Computed values

DFT-PBEsol predicts that molybdenum chromium nitride (Mo3CrN4) (space group C2/m, No. 12) (pressure: 10 GPa) has a magnetic moment of 0.0 μB per atom.
SevenNet-l3i5 (machine-learned potential) predicts that Ni2Zn2PAs (space group P4mm) has a formation energy of -0.1 eV per atom.
DFT (LDA) gives copper tungsten selenide (CuWSe4) (space group P2/m, No. 10) a volume of 20 Å³ per atom.
rVV10 predicts that SnLuPBr (space group R3m, No. 160) (-0.75% uniaxial deformation along [0001]) has a mean transverse strain of 0.136 %.
PBE+U predicts that sodium gadolinium silver iodide (Na2GdAgI6) (space group R3, No. 146) has a magnetic moment of 0.7 μB per atom.
HSE03 gives CrYAsS (space group P4/nmm, No. 129) a largest spin moment on one atom of 3.295 μB.
HSE03 gives indium aluminum phosphide (InAlP2) (space group R3m, No. 160) a calculated smallest direct gap of 1.831 eV. When In0.5Al0.5P (zincblende random alloy, F-43m) is measured, the smallest direct gap is 2.6 eV (film, low-temperature optical absorption).
DFT-PBEsol predicts that Tl2TeCl6 (space group Fm-3m, No. 225) (+2% uniaxial deformation along [001]) has an electron effective mass of 0.44 electron masses.
DFT-r2SCAN gives Zn4S3Te (space group Cm, No. 8) (-1% biaxial strain parallel to (001)) an energy relative to the unstrained cell of 1.692 meV/atom and a mean in-plane stress, positive in tension of -1.183 GPa.
revPBE predicts that barium palladium zinc arsenide (BaPdZnAs2) (space group C2/m, No. 12) ((001) plane strained biaxially by +2.4%, remaining dimensions unchanged) has a density of states within about 0.2 eV of the Fermi level of 0.478 states/eV per atom.
MS2 predicts that tungsten sulfide (WS2) (space group P63/mmc, No. 194) (+3.6% biaxial strain parallel to (0001)) has a calculated smallest direct gap of 1.470 eV. In the lab, WS2 (P63/mmc) shows a smallest direct gap of 1.97 eV (roughly, as the A exciton's energy, at an unstated temperature, by spectroscopic ellipsometry, on exfoliated multilayer flakes).
DFT-PBEsol gives iron palladium boride (Fe3PdB2) (space group Fmm2, No. 42) a density of states within about 0.2 eV of the Fermi level of 0.603 states/eV per atom, a spin polarisation near the Fermi level of -19.06 % and a largest spin moment on one atom of 2.179 μB.
GFN1-xTB (tight binding) gives W4SSe7 (space group P3m1, No. 156) (+1.2% uniaxial deformation along [1-100]) a volume of 19 Å³ per atom.
LAK gives hafnium titanium oxide (HfTiO4) (space group P-4m2, No. 115) a calculated band gap of 3.0 eV. When HfTiO4 (orthorhombic, Pbcn) is measured, the optical gap is 3.42 eV (film, as deposited, indirect allowed transition, XPS Hf:Ti 0.48:0.52, optical absorption).
GLLB-SC gives SnGeSSe3 (space group P3m1, No. 156) an electron effective mass of 0.37 electron masses.
DFT-PBE predicts that smithsonite (ZnCO3) (space group R-3c) (-3% biaxial strain in the (10-10) plane) has a lattice constant c of 14.79 Å, a density of 4.426 g/cm³, a mean distance to the nearest neighbour of 1.448 Å, a shortest distance from Zn to its first shell of neighbours of 2.070 Å, a longest distance from Zn to its first shell of neighbours of 2.159 Å and a strain normal to the (10-10) plane of 2.420 %. Measurements on unstrained ZnCO3 (calcite type (smithsonite), R-3c) find a = 4.653, c = 15.025 Å (299 K, X-ray diffraction). Measurements on unstrained ZnCO3 (calcite type, R-3c) find a density of 4.43 g/cm³.
DFT-PBEsol predicts that a sheet of In2PBr has a calculated smallest direct gap of 0.923 eV.
DFT-PBEsol gives lithium chloride (LiCl) (space group P63mc, No. 186) a lowest optical phonon at the zone centre (negative if imaginary) of 69.61 cm⁻¹.
DFT-PBEsol gives NaCl-type BiY a lattice constant a of 6.237 Å, a density of 8.156 g/cm³ and a mean distance to the nearest neighbour of 3.118 Å. Measurements on BiY (Fm-3m) find a = 6.256 Å (NaCl type).
PET-OMAD-S (machine-learned potential) predicts that calcite-type GaBO3 (-1.5% uniaxial deformation along [1-100]) has a volume of 9 Å³ per atom. In experiments on unstrained GaBO3 (R-3c), the volume is 8.53 Å³/atom (100 K, diffraction).
DFT-PBE predicts that the W-Mo compound WMo (space group Cmmm, No. 65) (uniaxial strain ∥ [001]: +1.6%, transverse dimensions constant) has a lowest optical phonon at the zone centre (negative if imaginary) of 130.4 cm⁻¹.
SCAN predicts that magnesium cobalt phosphide (MgCo6P4) (space group P-6m2, No. 187) has a calculated band gap of 0.0 eV.
PET-OMat-S (machine-learned potential) gives Na3Fe3PtO8 (space group R-3m) (remark: not the ground state) a lowest optical phonon at the zone centre (negative if imaginary) of 115.2 cm⁻¹.
PET-MAD-S 1.6 (machine-learned potential) predicts that orthorhombic RuTe2 (+3.6% uniaxial deformation along [100]) has a lowest optical phonon at the zone centre (negative if imaginary) of 102.0 cm⁻¹.
DFT-PBEsol gives Ge2SbGaTe5 (space group P3m1, No. 156) (+1.6% biaxial strain parallel to (0001)) (remark: doubtful) a density of states within about 0.2 eV of the Fermi level of 0.252 states/eV per atom.
PET-OMat-S (machine-learned potential) predicts that lanthanum cobalt arsenide (LaCo2As2) (space group I4/mmm, No. 139) has a formation energy of -0.8 eV per atom.
DFT (LDA) predicts that strontium ruthenium lead oxide (Sr2RuPbO6) (space group I4/m, No. 87) has a density of 7.268 g/cm³, a mean distance to the nearest neighbour of 2.090 Å, a lattice constant a of 5.620 Å, a lattice constant c of 8.384 Å and a mean distance from the Pb site to its 6 nearest neighbours of 2.211 Å.
rev-vdW-DF2 gives MoO2Br2 (space group Cc, No. 9) (sheared by +3% between the [001] and [010] axes) a hole mass (harmonic mean over directions) of 1.392 m_e, an energy relative to the unstrained cell of 1.467 meV/atom and a shear stress of 0.694 GPa.
PET-MAD-S 1.6 (machine-learned potential) predicts that strontium mercury bromide (SrHgBr3) (space group R3c, No. 161) has a volume of 36 Å³ per atom.
DFT (LDA) gives tantalum niobium carbide (TaNbC2) (space group R-3m, No. 166) a formation energy of -0.7 eV per atom.
DFT-PBE predicts that a freestanding sheet of VSeTe has an electron affinity of 5.0 eV.
DFT-PBEsol gives anti-K2NiF4-type Ca4P2O a volume of 21 Å³ per atom.